Formula; Space group; Case; Method; Remark; Result; experimental value
Pb2HfSnO6; P4/mmm; under 2.5 GPa; LAK; -; calculated band-gap energy 3.08 eV; -
NaMnTi2F11; C2/m; -; PBE+U; -; highest spin magnetic moment among all atomic sites 4.670 μ_B; -
TiAg3; Pm-3m; -; r²SCAN; doubtful: it includes the strain energy of another functional's geometry; formation energy per atom 0.20 eV per atom; -
LuBiAl2O6; R3; +1.2% biaxial strain in the (0001) plane; PBE; -; "directionally averaged hole effective mass (harmonic mean) 1.608 mₑ; E(ε) − E(0) 3.763 meV per atom; direction-averaged in-plane stress σ_ip (positive for tension) 4.879 GPa"; -
KMgSb; P4/nmm; -1.5% biaxial strain in the (110) plane; PBEsol; -; calculated band-gap energy 1.29 eV; -
AlN; F-43m; (001)-plane biaxial strain: +1.6%; GW (G0W0 from PBE); -; calculated smallest direct gap 5.345 eV; AlN (F-43m): smallest direct gap 5.93 eV (film, spectroscopic ellipsometry)
Ba2PdO3; Immm; (001)-plane biaxial strain: +3%; PBEsol; -; calculated band-gap energy 0.00 eV; -
Ge2CO6; C222; -; HSE06@PBE; -; calculated smallest direct gap 5.169 eV; -